Computed values

formula & space group & system & theory & mean atomic volume [Å³/atom] & measured \\
\hline
NbWCu2Al4 & C2 & - & DFT (PBEsol) & 14.4 & - \\
Co3MnLa2As4 & No. 115 & - & DFT (PBEsol) & 16.5 & - \\
ordered Pb2SnS1.5Se1.5 & No. 8 & (100) biaxial strain, ε = -1% & PET-OMAD-S (machine-learned potential) & 26.2 & - \\
Co2Rh3 & No. 166 & - & optPBE-vdW & 13.1 & - \\
Al2LuLaO6 & No. 164 & P = 20 GPa & HSE06 hybrid DFT & 11.3 & - \\
CdI2-type SiS2 & - & P = 8 GPa & rev-vdW-DF2 & 15.9 & SiS2 (I-42d) at ambient pressure: volume 21.34 Å³/atom (diffraction) \\
Cd5BeS4Te2 & No. 156 & - & BEEF-vdW & 27.6 & - \\
CdI2-type TiTe2 & - & uniaxial [11-20] strain of -0.5% & vdW-DF2 & 31.3 & unstrained TiTe2 (P-3m1): volume 26.76 Å³/atom (diffraction) \\